| Compound | Space group | Case | Theory | Remark | Result | experiment |
|---|---|---|---|---|---|---|
| Ti2NbSn | P4/mmm, tetragonal | tantalum at the titanium position (Ta_Ti), 1 of 16 replaced | r2SCAN | - | electronic DOS in a window of about ±0.4 eV centered on the Fermi energy 0.785 states/eV per atom | - |
| Au3InGaSn | P21/m, monoclinic | neutral gold-site vacancy (V_Au) (next to 3 Au, 3 Ga, 3 In and 1 Sn), 24-atom simulation cell | r2SCAN+SOC | - | electronic DOS in a window of about ±0.4 eV centered on the Fermi energy 0.337 states/eV per atom | - |
| Cd2Zn3S4Se | Imm2, orthorhombic | - | r2SCAN | - | conduction-band effective mass 0.16 m0 | - |
| InGa3Al3Sb7 | P1, triclinic | neutral aluminum-on-antimony antisite (Al_Sb) (site 1 of 7), 28-atom simulation cell | LDA | - | computed energy separation between the highest filled and lowest empty states 0.000 eV | - |
| scheelite-type ZrSiO4 | - | - | MACE-MPA-0 (machine-learned potential) | - | G_H 93.27 GPa; Young's modulus (Voigt–Reuss–Hill average) 244.7 GPa; elastic stiffness coefficient c11 375.3 GPa; elastic stiffness coefficient c12 154.8 GPa; elastic stiffness coefficient c13 150.1 GPa; elastic stiffness coefficient c33 302.4 GPa | ZrSiO4 (phase not stated): Young's modulus 195 GPa (298 K); ZrSiO4 (zircon, I41/amd): shear modulus 98.5 GPa (293 K, resonant ultrasound spectroscopy) |
| Hf2WSi2 | P4/mbm | (100) surface, 13.2 Å film | optPBE-vdW | - | vacuum work function 4.29 eV | - |
| CrIr2 | P-62m | - | HSE06 | - | electronic DOS in a window of about ±0.2 eV centered on the Fermi energy 0.725 states/eV per atom | - |
| SrNiCuSi | P-6m2, hexagonal | (11-20) face, 4.0-Å-thick slab | PBEsol | - | vacuum work function 3.40 eV | - |
| scheelite-type TmVO4 | - | - | PET-OMat-S (machine-learned potential) | - | bulk modulus B 149 GPa | - |
| Li2FeBr4 | Cmmm, orthorhombic | chromium at the iron position (Cr_Fe), 1 of 4 replaced | MACE-MPA-0 (machine-learned potential) | - | ΔE_sub -0.76 eV | - |
| FeCu2Pt2Pd4 | Imm2, orthorhombic | - | PBEsol | - | formation energy from the elements -0.11 eV per atom | - |
| MgAgAs-type TiPtGe | - | lutetium at the platinum position (Lu_Pt), x_Lu = 25% | HSE06 | doubtful: the cell's symmetry or starting geometry may have kept it from a lower structure | computed largest spacing between adjacent energy levels near the Fermi level 0.498 eV; computed energy separation between the highest filled and lowest empty states 0.000 eV; total spin moment per cell 0.998 μ_B; maximum spin magnetic moment on a single atom 0.187 μ_B | - |
| InI2 | - | (001) film, about 11 Å thick, with Br for the outermost I | PBEsol | - | average nearest-neighbour interatomic distance 2.767 Å; z_max − z_min of the atomic positions 9.460 Å; separation between a replacement atom and the closest atom in the rest of the thin film 2.528 Å | - |
| Pd5Zn | C2/m | - | SG4 | - | computed E_gap 0.00 eV | - |
| ScIrAl2 | - | (001) film, about 14 Å thick (on the ordered crystal's own axes), with Tl for the outermost Al | HSE06 | - | vacuum work function 3.93 eV | - |
| InSbGeTe4 | R3m, rhombohedral | two-dimensional structure, thickness 1 layer | HSEsol | doubtful | E_vac − E_CBM 4.92 eV | - |
| Hf3CoSi3 | C2/m, monoclinic | arsenic at the silicon position (As_Si) (next to 3 Co, 5 Hf and 1 Si), 1 of 18 replaced | PBEsol | - | electronic DOS in a window of about ±0.4 eV centered on the Fermi energy 0.505 states/eV per atom | - |
| Pt3Te8 | R-3, rhombohedral | (0001) face, 3.6-Å-thick slab | LDA | doubtful | electronic DOS in a window of about ±0.2 eV centered on the Fermi energy 0.405 states/eV per atom | - |
| ZrMoO4 | I41/amd, tetragonal | (110) face, 3.5-Å-thick slab | TM | - | E_vac − E_CBM 3.06 eV | - |
| SrAu2ZnSn | I-4m2, tetragonal | (100) face, 8.8-Å-thick slab | SG4 | doubtful: it includes the strain energy of another functional's geometry | E_surf 0.86 J/m2 | - |
| Cr2NbMoN4 | P3m1, trigonal | - | BEEF-vdW | - | electronic DOS in a window of about ±0.4 eV centered on the Fermi energy 0.578 states/eV per atom | - |
| HfSnPtSe6 | R3 | sheet, 1 layer | rVV10 | - | VBM depth below vacuum 5.86 eV | - |
| B-V2O5 | C2/c, monoclinic | silver at the vanadium position (Ag_V), 1 of 8 replaced | HSE06 | doubtful: it includes the strain energy of another functional's geometry | ΔE_sub 12.42 eV | - |
| YGaI4 | C2/m | sheet, 2 layers | LDA | - | E_vac − E_CBM 4.29 eV | - |